Computed values

formula  symmetry  system  measured  functional  result
PbInCl3  No. 62  -  -  r²SCAN+rVV10  formation energy -1.23 eV per atom
AgAlF6  No. 12  -  -  r²SCAN+rVV10  net magnetic moment 0.00 μB per atom
SrAg2Au4  No. 139  -  -  r²SCAN+rVV10  calculated band gap 0.00 eV
KSr2Ir6Ge2Si2As2(001) surface  No. 139  -  -  DFT-r2SCAN  work function 1.35 eV
Pb2Ta2O7(100) surface  No. 15  -  -  r²SCAN+rVV10  ionization potential 5.08 eV
Ca2SnO4  No. 55  -  volume 13.02 Å³/atom (diffraction)  r²SCAN+rVV10  volume 12.9 Å³ per atom
UNi2Zn3(010) surface  No. 44  -  -  DFT-r2SCAN  work function 4.02 eV
Hf8Cu5Pb2  No. 136  -  -  DFT-r2SCAN  bulk modulus 94 GPa
Cs2BeO2  No. 139  -  -  DFT-r2SCAN  volume 24.4 Å³ per atom
YThCu6Be4  P6/mmm  -  -  DFT-r2SCAN  mean energy of a set of vacancies 1.15 eV
Ag3TaTe4  No. 215  -  -  DFT-r2SCAN  formation energy -0.28 eV per atom
BaMn4FeGe2Sb  P4mm  -  -  DFT-r2SCAN  volume 19.9 Å³ per atom
Mg12Be12Al3Si22P47  No. 1  -  -  LAK  energy above competing phases 98 meV/atom
Fe3Co2  No. 166  -  -  DFT-r2SCAN  net magnetic moment 2.43 μB per atom
MgIn2Se2S2  No. 166  -  -  DD-r²SCANH with spin-orbit coupling  excess of the least direct gap over the band gap by DD-r2SCANH 0.00 eV
La3AlTe6  No. 18  -  -  DFT-r2SCAN  net magnetic moment 0.00 μB per atom
Ni7OsO8  No. 42  -  -  r²SCAN+U  density 8.02 g/cm³; states at Fermi level 0.154 per eV per atom
AgF3  No. 15  -  -  DFT-r2SCAN  volume 14.2 Å³ per atom
UZr2C3  No. 71  -  -  DFT-r2SCAN  density 9.13 g/cm³; energy above competing phases 10 meV/atom; cohesive energy 7.38 eV/atom; states at Fermi level 0.54 per eV per atom
Tl2MgO4(110) surface  No. 91  -  -  DFT-r2SCAN  ionization potential 6.11 eV
Al2SbAs  No. 156  -  -  r²SCAN+rVV10  density 4.02 g/cm³; energy above competing phases 51 meV/atom; cohesive energy 3.71 eV/atom
Li2BiCu4O8  No. 13  -  -  DFT-r2SCAN  largest atomic moment 0.53 μB; magnetisation 0.00 T; size of the spin polarisation at Fermi level 0.00 %; lead of parallel spins over the best other order -16 meV per magnetic atom
Y2NiSi  No. 38  -  -  DFT-r2SCAN  density 5.14 g/cm³; energy above competing phases 43 meV/atom; cohesive energy 5.05 eV/atom; states at Fermi level 0.76 per eV per atom
La7Ni17  No. 5  -  -  DFT-r2SCAN  formation energy -0.24 eV per atom
Ni37Ir2O40  No. 2  -  -  r²SCAN+U  largest atomic moment 1.66 μB; magnetisation 0.03 T; lead of parallel spins over the best other order -96 meV per magnetic atom
ZrAgZn  P63/mmc  -  -  DFT-r2SCAN  volume 17.6 Å³ per atom
Ca2Rh2Zn  No. 71  -  -  DFT-r2SCAN  volume 20.0 Å³ per atom
KScSeS  No. 160  -  -  r²SCAN+rVV10  volume 24.1 Å³ per atom
PbNb2O6  No. 160  ion: O, by: vacancy, directions: 3  -  a learned potential (on structures that it relaxed and DFT didn't)  migration barrier for O by vacancies in all three directions, by a learned potential 0.56 eV
Sr2PtO4(110) surface  No. 55  -  -  DFT-r2SCAN  ionization potential 1.36 eV
Li12WMo5O24  No. 1  -  -  DFT-HSE06  formation energy -2.21 eV per atom
WCoP  No. 62  -  -  r²SCAN+rVV10  formation energy -0.39 eV per atom